First-principles data

Formula, Space group, System, measured, Method, Remark, Result
Zn4S3Te, R3m, -1.5% uniaxial strain parallel to [0001], -, HSE, -, average lateral strain 0.366 %
HfPdIn2, P4/mmm, -, -, vdW-DF3-opt1, -, average volume per atom 19.1 A^3/atom
BaMgSe2, P6_3/mmc, -, -, HSE12+SOC, without LO-TO splitting, highest optical phonon frequency at Γ 281 cm-1
PtPdSi, P4/nmm, -, -, GGA-PBEsol, -, N(E) within ~0.2 eV of E_F 0.147 states/eV per atom; polycrystalline shear modulus in the Voigt-Reuss-Hill approximation 52.11 GPa; isotropic Young's modulus in the Voigt–Reuss–Hill (VRH) scheme 144.7 GPa; c11 258.3 GPa; c12 191.7 GPa; c13 166.0 GPa
BaAg2Si2, I4/mmm, -, -, GGA-PBEsol, without LO-TO splitting, highest optical phonon frequency at Γ 351 cm-1
TiIrAl5, P4/mmm, -, -, GGA-PBEsol, -, bulk modulus K 126 GPa
TiNbAl6, Cmmm, -, -, GGA-PBEsol, -, formation energy -0.42 eV atom⁻¹
Sr2Cu2Ag, Immm, -, -, r²SCAN, -, "N(E) within ~0.2 eV of E_F 0.553 states/eV per atom; Drude ħω_p (rms average over x, y and z) 3.948 eV; direction-averaged ρλ 18.07 10⁻¹⁶ Ω m²"
LaNbSe4, P2/c, -, -, TASK, -, calculated minimum direct energy gap 1.202 eV
CdTaN2, P4/mmm, -, -, TPSS, doubtful: it includes the strain energy of another functional's geometry, formation energy -0.01 eV atom⁻¹
Hg2BrI, P4_2cm, -, -, LDA, doubtful: it includes the strain energy of another functional's geometry, formation energy -0.16 eV atom⁻¹
MgMnNi4Au2N2, I4/mmm, -3% isotropic strain within the (100) plane, -, LDA, not the ground state, total magnetic moment per atom 0.35 Bohr magnetons per atom
Cu2SnCl6, R3, -, -, rVV10, -, average volume per atom 23.6 A^3/atom
FeCr2S4, C2/m, at 6 GPa, -, HSE03, -, calculated bandgap energy 0.00 eV
RbScZnCl6, P312, -, -, SevenNet-l3i5+D3(BJ) (machine-learned potential), -, c44 8.70 GPa; max. Γ phonon freq. (computed cell) 310.1 cm-1; polycrystalline Poisson's ratio ν (Hill average) 0.335; polycrystalline P-wave velocity 3.347 km s⁻¹; aggregate shear-wave velocity V_S 1.666 km s⁻¹; Debye temperature (elastic) 182.2 K
La2Rh3Al, R-3m, -, -, PET-OMat-S (machine-learned potential), without LO-TO splitting, highest optical phonon frequency at Γ 318 cm-1
Cr3Si-type Nb3Sb, -, +2.4% isotropic strain within the (110) plane, unstrained Nb3Sb (Pm-3n): volume = 18.19 Å³/atom (diffraction), optB88-vdW, -, average volume per atom 19.4 A^3/atom
MgZn2O3, I-4m2, -2% biaxial strain in the (001) plane, -, GGA-PBEsol, -, ΔE vs. the undeformed cell 3.426 meV per atom; average of the two in-plane principal stresses (tension taken as positive) -2.126 GPa
BaNiGe, P4/nmm, keeping the CaNiGe lattice, -, r²SCAN, -, mean nearest-neighbour distance 2.598 Å; mean distance between the barium site and the 10 closest atoms 3.207 Å
Ca2CuO3, Immm, +2% isotropic strain within the (100) plane, -, GGA-PBEsol, -, N(E) within ~0.2 eV of E_F 0.120 states/eV per atom; ΔE vs. the undeformed cell 10.81 meV per atom; average of the two in-plane principal stresses (tension taken as positive) 6.834 GPa
Ca2Rh3Cd, R-3m, -, -, r²SCAN+D3(BJ), -, formation energy -0.41 eV atom⁻¹
HfNb3AuIn, P1, -, -, r²SCAN, -, formation energy -0.16 eV atom⁻¹
MgZn2Se3, P3m1, -, -, HLE16, -, m_e* 0.22 m_0
Ca8AgPd3, P422, -, -, LDA, -, average volume per atom 25.6 A^3/atom